DFT results

Calculations on indium(III) sulfide (In2S3) in #9 (uniaxial strain ∥ [010]: -3%) with HSE06 yield a unit-cell edge length a of 12.41 Å, a unit-cell edge length b of 6.798 Å, a lattice parameter c of 7.466 Å, a calculated density of 4.057 g/cc, a mean NN distance of 2.452 Å and a smallest first-neighbour distance of sulfur of 2.438 Å. In experiments on unstrained In2S3 (β, I41/amd), the density is 4.61 g/cm³.

With r2SCAN, we obtain for Ni2 Rh1 Sc4 Zn1 in #166 a unit-cell edge length a of 4.535 Å, a lattice parameter c of 22.33 Å, a calculated density of 5.832 g/cc and a mean NN distance of 2.746 Å.

Calculations on Mo1 Nb5 W4 in #123 with r2SCAN yield a unit-cell edge length a of 3.223 Å, a lattice parameter c of 16.17 Å, a calculated density of 12.81 g/cc and a mean NN distance of 2.792 Å.

Calculations on C2Cl4N3P in Cmcm (at 4 GPa) with r²SCAN+D3(BJ) yield a unit-cell edge length a of 6.455 Å, a unit-cell edge length b of 12.40 Å, a lattice parameter c of 8.141 Å, a calculated density of 2.435 g/cc, a mean NN distance of 1.551 Å and a smallest first-neighbour distance of chlorine of 1.731 Å.

With r2SCAN, we obtain for TiMo3 in Fm-3m (at 5 GPa) a unit-cell edge length a of 6.246 Å, a calculated density of 9.150 g/cc, a mean NN distance of 2.705 Å and an average Ti-site bond length (8 nearest neighbors) of 2.705 Å.

With PBEsol, we obtain for 2H-germanium carbide (-0.75% equibiaxial strain in (0001)) a unit-cell edge length a of 3.193 Å, a lattice parameter c of 5.303 Å, a calculated density of 6.003 g/cc, a mean NN distance of 1.962 Å, a smallest first-neighbour distance of carbon of 1.962 Å and a longest C bond length in the first coordination shell of 1.982 Å.

Calculations on Ge2 Ir1 Mn2 Sc3 Sn1 in #38 with PBEsol yield a unit-cell edge length a of 4.095 Å, a unit-cell edge length b of 11.40 Å, a lattice parameter c of 6.546 Å, a calculated density of 7.618 g/cc, a mean NN distance of 2.625 Å and a smallest first-neighbour distance of iridium of 2.558 Å.

With HSE06, we obtain for layered perovskite K2SrTa2O7 a unit-cell edge length a of 3.976 Å, a lattice parameter c of 21.86 Å, a calculated density of 6.148 g/cc and a mean NN distance of 2.145 Å. In the lab, it shows a = 3.977, c = 21.706 Å (Ruddlesden-Popper type).

Calculations on cubic spinel cobalt ferrite (P = 6 GPa) with r2SCAN yield a unit-cell edge length a of 8.359 Å, a calculated density of 5.336 g/cc, a mean NN distance of 1.960 Å, a smallest first-neighbour distance of iron of 2.019 Å, a longest Fe bond length in the first coordination shell of 2.019 Å and a (V − V0)/V0 of -2.925 %. Experiment gives CoFe2O4 (spinel, Fd-3m) at ambient pressure a = 8.38 Å (298 K) and a density of 5.29 g/cm³ (X-ray density).

Calculations on As1 Au1 Se2 Y4 in #10 with r2SCAN yield a unit-cell edge length a of 7.138 Å, a unit-cell edge length b of 4.056 Å, a lattice parameter c of 7.217 Å, a calculated density of 6.589 g/cc and a mean NN distance of 2.896 Å.

Calculations on Cd5 S6 Se1 Zn2 in #160 with r2SCAN yield a unit-cell edge length a of 4.080 Å, a lattice parameter c of 70.45 Å, a calculated density of 4.729 g/cc and a mean NN distance of 2.461 Å.

With PBEsol, we obtain for Al2 Fe1 Ni1 in #123 a unit-cell edge length a of 2.869 Å, a lattice parameter c of 5.610 Å, a calculated density of 6.059 g/cc and a mean NN distance of 2.452 Å.

With r2SCAN, we obtain for LaB4C4 in P-6m2 a unit-cell edge length a of 5.396 Å, a lattice parameter c of 4.642 Å, a calculated density of 3.266 g/cc and a mean NN distance of 1.687 Å.

Calculations on HfTiTe4 in P2/m with r²SCAN+rVV10 yield a unit-cell edge length a of 6.662 Å, a unit-cell edge length b of 3.886 Å, a lattice parameter c of 6.742 Å, a calculated density of 7.009 g/cc, a mean NN distance of 2.807 Å and a cell angle beta (conventional cell) of 90.05 deg. Experimentally, it has c = 6.578 Å (X-ray diffraction, on the paper's own axes).

With PBEsol, we obtain for Ge1 Li2 Pb1 Se4 in #121 a unit-cell edge length a of 6.871 Å, a lattice parameter c of 7.870 Å, a calculated density of 5.449 g/cc and a mean NN distance of 2.518 Å.

Calculations on O in C2/m (at 4.5 GPa) with r²SCAN+D3(BJ) yield a unit-cell edge length a of 7.820 Å, a unit-cell edge length b of 5.642 Å, a lattice parameter c of 3.885 Å, a calculated density of 2.731 g/cc, a mean NN distance of 1.219 Å and a smallest first-neighbour distance of oxygen of 1.219 Å. Experiment gives O2 (γ, cubic, Pm-3n) at ambient pressure a density of 1.32 g/cm³ (48 K, X-ray).

With rev-vdW-DF2, we obtain for Mo2VS4Se2 in P3m1 a unit-cell edge length a of 3.207 Å, a lattice parameter c of 19.25 Å, a calculated density of 5.125 g/cc and a mean NN distance of 2.434 Å.

With PBEsol, we obtain for Fe1 Mn1 Ni1 Pt1 in #47 (+1.5% equibiaxial strain in (001)) a unit-cell edge length a of 3.694 Å, a unit-cell edge length b of 3.716 Å, a lattice parameter c of 3.623 Å, a calculated density of 12.17 g/cc, a mean NN distance of 2.587 Å and a smallest first-neighbour distance of platinum of 2.587 Å.

With PBEsol, we obtain for Co2Pt2NiAl5 in Amm2 (+1.2% uniaxial strain along [010]) a unit-cell edge length a of 2.882 Å, a unit-cell edge length b of 4.202 Å, a lattice parameter c of 20.97 Å, a calculated density of 9.176 g/cc, a mean NN distance of 2.468 Å and a smallest first-neighbour distance of platinum of 2.550 Å.

With r2SCAN, we obtain for Mo1 V8 in #139 a unit-cell edge length a of 9.019 Å, a lattice parameter c of 2.997 Å, a calculated density of 6.860 g/cc and a mean NN distance of 2.567 Å.

With rev-vdW-DF2, we obtain for I1 S1 Sm1 in #166 a unit-cell edge length a of 4.580 Å, a lattice parameter c of 32.10 Å, a calculated density of 5.286 g/cc and a mean NN distance of 2.933 Å. Measurements on it find a = 4.547, c = 32.63 Å and a density of 5.25 g/cm³ (rhombohedral, direct density measurement).

With r2SCAN, we obtain for Ir1 Mg1 Ru1 Ta1 in #216 a unit-cell edge length a of 6.238 Å, a calculated density of 13.64 g/cc and a mean NN distance of 2.701 Å.

With r²SCAN+D3(BJ), we obtain for S6 Sn2 V1 in #12 a unit-cell edge length a of 13.13 Å, a unit-cell edge length b of 3.540 Å, a lattice parameter c of 8.616 Å, a calculated density of 4.126 g/cc, a mean NN distance of 2.468 Å and a cell angle beta (conventional cell) of 105.0 deg.

With PBEsol, we obtain for Eu1 Hg1 in #221 (optimized from the CsCl prototype) a unit-cell edge length a of 3.797 Å, a calculated density of 10.69 g/cc, a mean NN distance of 3.288 Å and a closest interatomic contact involving mercury of 3.288 Å. As measured, it has a = 3.88 Å (CsCl type, 298 K).